{"compound": "MgHfCdB3", "space_group": "P-3m1", "method": "r2SCAN meta-GGA", "phonon-limited resistivity at 300 K along the best direction [μΩ cm]": 8.56, "ratio of the highest to the lowest resistivity by direction": 12.68, "phonon-limited resistivity at 77 K by Ziman's formula in r2SCAN [μΩ cm]": 2.20, "rise of the phonon-limited resistivity with temperature at 300 K in r2SCAN [% per K]": 0.389, "Drude lifetime of the electrons at 300 K in r2SCAN [fs]": 16.8, "plasma energy in r2SCAN [eV]": 4.85}
{"compound": "ZrZnGa", "space_group": "P4/nmm", "method": "DFT (PBEsol)", "phonon-limited resistivity at 300 K along the best direction [μΩ cm]": 15.09, "ratio of the highest to the lowest resistivity by direction": 1.40, "phonon-limited resistivity at 77 K by Ziman's formula [μΩ cm]": 2.53, "rise of the phonon-limited resistivity with temperature at 300 K [% per K]": 0.36, "Drude lifetime of the electrons at 300 K [fs]": 14.4, "plasma energy in PBEsol [eV]": 4.52}
{"compound": "HfAl2", "space_group": "Fd-3m", "method": "DFT (PBEsol)", "phonon-limited resistivity at 300 K along the best direction [μΩ cm]": 27.97, "ratio of the highest to the lowest resistivity by direction": 1.00, "resistivity at 300 K of a square wire 8 nm wide [μΩ cm]": 80.2}
{"compound": "Pt4Cd2Si", "space_group": "P4/mmm", "method": "r2SCAN meta-GGA", "phonon-limited resistivity at 300 K along the best direction [μΩ cm]": 4.60, "ratio of the highest to the lowest resistivity by direction": 1.60, "phonon-limited resistivity at 77 K by Ziman's formula in r2SCAN [μΩ cm]": 1.16, "rise of the phonon-limited resistivity with temperature at 300 K in r2SCAN [% per K]": 0.355, "Drude lifetime of the electrons at 300 K in r2SCAN [fs]": 21.6, "plasma energy in r2SCAN [eV]": 6.08}
{"compound": "Li2PdH2", "space_group": "I4/mmm", "method": "r2SCAN meta-GGA", "phonon-limited resistivity at 300 K along the best direction [μΩ cm]": 7.41, "ratio of the highest to the lowest resistivity by direction": 18.29, "phonon-limited resistivity at 77 K by Ziman's formula in r2SCAN [μΩ cm]": 0.79, "rise of the phonon-limited resistivity with temperature at 300 K in r2SCAN [% per K]": 0.56, "Drude lifetime of the electrons at 300 K in r2SCAN [fs]": 42.8, "plasma energy in r2SCAN [eV]": 3.25}
{"compound": "KCuP", "space_group": "P-6m2", "method": "DFT (PBEsol)", "phonon-limited resistivity at 300 K along the best direction [μΩ cm]": 21.19, "ratio of the highest to the lowest resistivity by direction": 43.91, "phonon-limited resistivity at 77 K by Ziman's formula [μΩ cm]": 5.35, "rise of the phonon-limited resistivity with temperature at 300 K [% per K]": 0.36, "Drude lifetime of the electrons at 300 K [fs]": 7.4, "plasma energy in PBEsol [eV]": 4.59}
{"compound": "NiTe", "space_group": "R3m", "method": "DFT (PBEsol)", "phonon-limited resistivity at 300 K along the best direction [μΩ cm]": 13.03, "ratio of the highest to the lowest resistivity by direction": 3.24, "phonon-limited resistivity at 77 K by Ziman's formula [μΩ cm]": 4.22, "rise of the phonon-limited resistivity with temperature at 300 K [% per K]": 0.356, "Drude lifetime of the electrons at 300 K [fs]": 14.0, "plasma energy in PBEsol [eV]": 3.80}
{"compound": "GaZr2GeTe2", "space_group": "P-4m2", "method": "r2SCAN meta-GGA", "phonon-limited resistivity at 300 K along the best direction [μΩ cm]": 18.35, "ratio of the highest to the lowest resistivity by direction": 3.39, "phonon-limited resistivity at 77 K by Ziman's formula in r2SCAN [μΩ cm]": 3.74, "rise of the phonon-limited resistivity with temperature at 300 K in r2SCAN [% per K]": 0.36, "Drude lifetime of the electrons at 300 K in r2SCAN [fs]": 17.5, "plasma energy in r2SCAN [eV]": 3.42}
{"compound": "CoNiSi4", "space_group": "P4/mmm", "method": "DFT (PBEsol)", "phonon-limited resistivity at 300 K along the best direction [μΩ cm]": 6.58, "ratio of the highest to the lowest resistivity by direction": 1.15, "phonon-limited resistivity at 77 K by Ziman's formula [μΩ cm]": 0.59, "rise of the phonon-limited resistivity with temperature at 300 K [% per K]": 0.42, "Drude lifetime of the electrons at 300 K [fs]": 22.1, "plasma energy in PBEsol [eV]": 5.68}
{"compound": "RaGa2", "space_group": "P6/mmm", "method": "r2SCAN meta-GGA", "phonon-limited resistivity at 300 K along the best direction [μΩ cm]": 87.93, "ratio of the highest to the lowest resistivity by direction": 1.58, "phonon-limited resistivity at 77 K by Ziman's formula in r2SCAN [μΩ cm]": 20.28, "rise of the phonon-limited resistivity with temperature at 300 K in r2SCAN [% per K]": 0.35, "Drude lifetime of the electrons at 300 K in r2SCAN [fs]": 6.9, "plasma energy in r2SCAN [eV]": 2.66}
{"compound": "NaCl-type ScP", "method": "DFT (PBEsol)", "phonon-limited resistivity at 300 K along the best direction [μΩ cm]": 12.14, "ratio of the highest to the lowest resistivity by direction": 1.00, "phonon-limited resistivity at 77 K by Ziman's formula [μΩ cm]": 0.74, "rise of the phonon-limited resistivity with temperature at 300 K [% per K]": 0.43, "Drude lifetime of the electrons at 300 K [fs]": 38.3, "plasma energy in PBEsol [eV]": 3.24}
{"compound": "PtAg", "space_group": "P63/mmc", "method": "DFT (PBEsol)", "phonon-limited resistivity at 300 K along the best direction [μΩ cm]": 4.12, "ratio of the highest to the lowest resistivity by direction": 1.07, "phonon-limited resistivity at 77 K by Ziman's formula [μΩ cm]": 0.77, "rise of the phonon-limited resistivity with temperature at 300 K [% per K]": 0.35, "Drude lifetime of the electrons at 300 K [fs]": 23.8, "plasma energy in PBEsol [eV]": 6.99}
{"compound": "SrRh2P2", "space_group": "I4/mmm", "method": "DFT (PBEsol)", "phonon-limited resistivity at 300 K along the best direction [μΩ cm]": 33.75, "ratio of the highest to the lowest resistivity by direction": 1.02, "phonon-limited resistivity at 77 K by Ziman's formula [μΩ cm]": 5.48, "rise of the phonon-limited resistivity with temperature at 300 K [% per K]": 0.37, "Drude lifetime of the electrons at 300 K [fs]": 7.6, "plasma energy in PBEsol [eV]": 4.36}
{"compound": "ZrNbGe2Sb2", "space_group": "P4mm", "method": "DFT (PBEsol)", "phonon-limited resistivity at 300 K along the best direction [μΩ cm]": 19.22, "ratio of the highest to the lowest resistivity by direction": 4.83, "phonon-limited resistivity at 77 K by Ziman's formula [μΩ cm]": 3.52, "rise of the phonon-limited resistivity with temperature at 300 K [% per K]": 0.37, "Drude lifetime of the electrons at 300 K [fs]": 20.0, "plasma energy in PBEsol [eV]": 3.06}
{"compound": "NaPd3HgS2", "space_group": "R-3m", "method": "DFT (PBEsol)", "phonon-limited resistivity at 300 K along the best direction [μΩ cm]": 7.45, "ratio of the highest to the lowest resistivity by direction": 14.18}
{"compound": "Li2PdAg2", "space_group": "R-3m", "method": "DFT (PBEsol)", "phonon-limited resistivity at 300 K along the best direction [μΩ cm]": 2.48, "ratio of the highest to the lowest resistivity by direction": 5.74, "phonon-limited resistivity at 77 K by Ziman's formula [μΩ cm]": 0.57, "rise of the phonon-limited resistivity with temperature at 300 K [% per K]": 0.37, "Drude lifetime of the electrons at 300 K [fs]": 30.3, "plasma energy in PBEsol [eV]": 6.86}
{"compound": "ReAl", "space_group": "P4/nmm", "method": "r2SCAN meta-GGA", "phonon-limited resistivity at 300 K along the best direction [μΩ cm]": 31.81, "ratio of the highest to the lowest resistivity by direction": 1.29, "phonon-limited resistivity at 77 K by Ziman's formula in r2SCAN [μΩ cm]": 4.77, "rise of the phonon-limited resistivity with temperature at 300 K in r2SCAN [% per K]": 0.378, "Drude lifetime of the electrons at 300 K in r2SCAN [fs]": 32.9, "plasma energy in r2SCAN [eV]": 2.08}
{"compound": "Zr2B2S", "space_group": "R-3m", "method": "DFT (PBEsol)", "phonon-limited resistivity at 300 K along the best direction [μΩ cm]": 13.79, "ratio of the highest to the lowest resistivity by direction": 4.63, "phonon-limited resistivity at 77 K by Ziman's formula [μΩ cm]": 1.56, "rise of the phonon-limited resistivity with temperature at 300 K [% per K]": 0.44, "Drude lifetime of the electrons at 300 K [fs]": 16.1, "plasma energy in PBEsol [eV]": 4.03}
{"compound": "BaTlSn4", "space_group": "P6/mmm", "method": "r2SCAN meta-GGA", "phonon-limited resistivity at 300 K along the best direction [μΩ cm]": 26.33, "ratio of the highest to the lowest resistivity by direction": 2.70, "phonon-limited resistivity at 77 K by Ziman's formula in r2SCAN [μΩ cm]": 7.65, "rise of the phonon-limited resistivity with temperature at 300 K in r2SCAN [% per K]": 0.339, "Drude lifetime of the electrons at 300 K in r2SCAN [fs]": 4.7, "plasma energy in r2SCAN [eV]": 5.59}
{"compound": "Zr2CO", "space_group": "R-3m", "method": "DFT (PBEsol)", "phonon-limited resistivity at 300 K along the best direction [μΩ cm]": 11.92, "ratio of the highest to the lowest resistivity by direction": 2.67, "phonon-limited resistivity at 77 K by Ziman's formula [μΩ cm]": 1.23, "rise of the phonon-limited resistivity with temperature at 300 K [% per K]": 0.43, "Drude lifetime of the electrons at 300 K [fs]": 8.9, "plasma energy in PBEsol [eV]": 6.04}
{"compound": "YAl2", "space_group": "Fd-3m", "method": "DFT (PBEsol)", "phonon-limited resistivity at 300 K along the best direction [μΩ cm]": 34.70, "ratio of the highest to the lowest resistivity by direction": 1.00, "resistivity at 300 K of a square wire 8 nm wide [μΩ cm]": 57.8}
{"compound": "ZrCuSn", "space_group": "P63mc", "method": "DFT (PBEsol)", "phonon-limited resistivity at 300 K along the best direction [μΩ cm]": 23.08, "ratio of the highest to the lowest resistivity by direction": 4.90, "phonon-limited resistivity at 77 K by Ziman's formula [μΩ cm]": 8.62, "rise of the phonon-limited resistivity with temperature at 300 K [% per K]": 0.35, "Drude lifetime of the electrons at 300 K [fs]": 13.0, "plasma energy in PBEsol [eV]": 2.77}
{"compound": "Li2MgIrSi", "space_group": "R3m", "method": "DFT (PBEsol)", "phonon-limited resistivity at 300 K along the best direction [μΩ cm]": 7.53, "ratio of the highest to the lowest resistivity by direction": 15.88, "phonon-limited resistivity at 77 K by Ziman's formula [μΩ cm]": 1.54, "rise of the phonon-limited resistivity with temperature at 300 K [% per K]": 0.39, "Drude lifetime of the electrons at 300 K [fs]": 19.5, "plasma energy in PBEsol [eV]": 4.78}
{"compound": "SrHgSi", "space_group": "P63/mmc", "method": "DFT (PBEsol)", "phonon-limited resistivity at 300 K along the best direction [μΩ cm]": 60.48, "ratio of the highest to the lowest resistivity by direction": 3.26, "phonon-limited resistivity at 77 K by Ziman's formula [μΩ cm]": 14.55, "rise of the phonon-limited resistivity with temperature at 300 K [% per K]": 0.35, "Drude lifetime of the electrons at 300 K [fs]": 13.0, "plasma energy in PBEsol [eV]": 2.18}
{"compound": "NiPtInSb", "space_group": "P3m1", "method": "r2SCAN meta-GGA", "phonon-limited resistivity at 300 K along the best direction [μΩ cm]": 7.50}
{"compound": "PdBi", "space_group": "P63/mmc", "method": "r2SCAN meta-GGA", "phonon-limited resistivity at 300 K along the best direction [μΩ cm]": 10.39}
{"compound": "Li3PtH3", "space_group": "P4/mmm", "method": "r2SCAN meta-GGA", "phonon-limited resistivity at 300 K along the best direction [μΩ cm]": 5.83, "ratio of the highest to the lowest resistivity by direction": 78.35, "phonon-limited resistivity at 77 K by Ziman's formula in r2SCAN [μΩ cm]": 1.11, "rise of the phonon-limited resistivity with temperature at 300 K in r2SCAN [% per K]": 0.49, "Drude lifetime of the electrons at 300 K in r2SCAN [fs]": 44.5, "plasma energy in r2SCAN [eV]": 3.56}
{"compound": "PdTe2", "space_group": "P-3m1", "method": "DFT (PBEsol)", "phonon-limited resistivity at 300 K along the best direction [μΩ cm]": 16.49, "ratio of the highest to the lowest resistivity by direction": 1.22, "phonon-limited resistivity at 77 K by Ziman's formula [μΩ cm]": 3.51, "rise of the phonon-limited resistivity with temperature at 300 K [% per K]": 0.35, "Drude lifetime of the electrons at 300 K [fs]": 8.4, "plasma energy in PBEsol [eV]": 5.76, "measured": "plasma energy = 4.5 eV (in the basal plane, 10 K, infrared reflectivity)"}
{"compound": "SrCuH3", "space_group": "Pm-3m", "method": "DFT (PBEsol)", "phonon-limited resistivity at 300 K along the best direction [μΩ cm]": 47.81, "ratio of the highest to the lowest resistivity by direction": 1.00, "phonon-limited resistivity at 77 K by Ziman's formula [μΩ cm]": 1.55, "rise of the phonon-limited resistivity with temperature at 300 K [% per K]": 0.588, "Drude lifetime of the electrons at 300 K [fs]": 13.2, "plasma energy in PBEsol [eV]": 2.79}
{"compound": "C15 CaPd2", "space_group": "Fd-3m", "method": "DFT (PBEsol)", "phonon-limited resistivity at 300 K along the best direction [μΩ cm]": 18.09, "ratio of the highest to the lowest resistivity by direction": 1.00, "phonon-limited resistivity at 77 K by Ziman's formula [μΩ cm]": 3.53, "rise of the phonon-limited resistivity with temperature at 300 K [% per K]": 0.35, "Drude lifetime of the electrons at 300 K [fs]": 16.4, "plasma energy in PBEsol [eV]": 4.07}
{"compound": "ZrSb", "space_group": "P63/mmc", "method": "r2SCAN meta-GGA", "phonon-limited resistivity at 300 K along the best direction [μΩ cm]": 23.30, "ratio of the highest to the lowest resistivity by direction": 3.09, "phonon-limited resistivity at 77 K by Ziman's formula in r2SCAN [μΩ cm]": 7.85, "rise of the phonon-limited resistivity with temperature at 300 K in r2SCAN [% per K]": 0.35, "Drude lifetime of the electrons at 300 K in r2SCAN [fs]": 10.6, "plasma energy in r2SCAN [eV]": 3.29}
{"compound": "BaOs2P2", "space_group": "I4/mmm", "method": "DFT (PBEsol)", "phonon-limited resistivity at 300 K along the best direction [μΩ cm]": 24.83, "ratio of the highest to the lowest resistivity by direction": 1.81, "phonon-limited resistivity at 77 K by Ziman's formula [μΩ cm]": 5.06, "rise of the phonon-limited resistivity with temperature at 300 K [% per K]": 0.37, "Drude lifetime of the electrons at 300 K [fs]": 15.2, "plasma energy in PBEsol [eV]": 3.32}